Calculated properties

Compound, Space group, Case, Method, Remark, Ionization potential [eV], observed
rhombohedral Sb, R-3m, "(0001) surface plane, slab thickness = 3.7 Å", DFT (LDA), -, 5.16, -
GaBP2, P3m1, "(11-20) surface plane, slab thickness = 3.5 Å", DFT-PBEsol, -, 5.60, -
Ge5SSeTe3, Cm, "(010) surface, 6.2 Å film", hybrid DFT (HSE06), -, 5.28, -
MgZn3S2Se2, P3m1, "(11-20) surface plane, slab thickness = 10.0 Å", PW91, -, 5.94, -
thortveitite-type In2Si2O7, -, "(110) surface plane, slab thickness = 15.6 Å", DFT (LDA), -, 7.52, -
4H-SiC, -, "(10-10) surface plane, H-terminated 5.3 Å slab", PBE0@PBE, -, 6.10, -
lanthanum lutetium oxide LaLuO3, P3m1, "(11-20) surface plane, slab thickness = 5.6 Å", DFT-PBE, -, 4.13, -
Gd2O2Se, P-3m1, "(11-20) surface plane, slab thickness = 3.9 Å", DFT-PBEsol, -, 4.77, -
aluminum gallium telluride AlGaTe2, -, nanosheet, SCAN, -, 5.14, -
AlInO3, R3c, "(11-20) surface, 7.8 Å film", DFT (LDA), -, 6.91, -
Cu2InAlO4, C2/m, "(010) surface, 7.7 Å film", RPBE, -, 4.46, -
KSbO3, R-3, "(11-20) surface, 10.8 Å film", DFT-PBEsol, -, 6.43, -
wurtzite CdTe, P63mc, "(11-20) surface, 13.8 Å film", PBE0@PBE, -, 6.15, CdTe (F-43m): ionisation energy 5.9 eV (sum of gap and electron affinity)
Bi2Sb2Te5Se, -, nanosheet, DFT-PBE, doubtful, 5.17, -
rock-salt AlN, -, "(110) surface plane, slab thickness = 8.6 Å", HSEsol, -, 5.40, "AlN (P63mc): ionisation energy 9.5 eV (air-exposed epitaxial film, unchanged after sputter and anneal, synchrotron ARUPS)"
HfZrS2Se2, Cm, "nanosheet, 2 monolayers", optB88-vdW, doubtful, 6.03, -
BeZn2SSe2, P3m1, "(11-20) surface, 7.6 Å film", r²SCAN+D4, -, 6.15, -
YScAlN3, P3m1, "(11-20) surface, 6.4 Å film", hybrid DFT (HSE06), -, 3.96, -
orthorhombic PdS2, -, "nanosheet, 1-layer slab", rVV10, -, 5.72, -
CdZnO2, Pmn21, "(100) surface, 10.2 Å film", HSE06@PBE, -, 7.17, -
In2Al3P4As, Imm2, "(100) surface, 8.0 Å film", DFT-PBE, -, 5.69, -
rutile SnO2, P4_2/mnm, "(110) surface plane, slab thickness = 6.8 Å", DFT-PBEsol, -, 7.80, "SnO2 (rutile, P42/mnm): ionisation energy 8.5 eV"
Sn2NBr, Pmn21, "sheet, 2 layers", PBE+D3(BJ), -, 5.29, -
zirconium tin sulfide ZrSnS4, P2/m, "nanosheet, 2 monolayers", hybrid DFT (HSE06), -, 7.18, -
magnesium zinc oxide MgZnO2, R3m, "(11-20) surface plane, slab thickness = 9.8 Å", DFT-PBE, -, 5.53, -
cubic Na2S, -, "(110) surface plane, slab thickness = 13.9 Å", revPBE+D3, -, 4.45, -
AlBN2, R3m, "(11-20) surface plane, slab thickness = 8.5 Å", DFT (r2SCAN), -, 5.19, -
gallium antimonide GaSb, -, "(110) surface plane, slab thickness = 12.8 Å", WC, -, 4.48, "ionisation energy 4.79 eV (single crystal, (110) face, 1x1 surface)"
β-GaS, P6_3/mmc, "nanosheet, 3 monolayers", r²SCAN+D4, -, 6.08, GaS (P63/mmc): ionisation energy 6.5 eV
lanthanum yttrium oxide LaYO3, -, "(010)-cut slab, thickness ≈ 8 Å, indices referred to the ordered cell, Lu substituted for the outermost La", WC, -, 4.46, -
Mg2SnSiN4, I-4, "(100) surface plane, slab thickness = 11.8 Å", DFT-PBEsol, -, 5.26, -
InGaS2, R3m, "sheet, 1 layer", PBE+D3(BJ), doubtful, 6.55, -